Simulation summary

Boltzmann equation in r2SCAN+rVV10 run on InGeTe3 [R-3, No. 148], temperature: 300 finished: direction-averaged lattice thermal conductivity κL at room temperature from dispersion-corrected r2SCAN = 1.8 W m-1 K-1, lattice thermal conductivity along the least conductive direction at room temperature (BTE, r2SCAN) = 0.72 W m-1 K-1, κph anisotropy ratio (max/min, 300 K, r2SCAN-BTE) = 3.20, average relative linewidth ⟨Γ/ω⟩ at room temperature from the r2SCAN phonon Boltzmann equation = 2.60 %, r2SCAN BTE coherent share of κ_lat at room temperature = 6.00 % [measured: thermal conductivity = 0.75 W/(m K) (polycrystal, 95% dense, 295 K, laser flash)]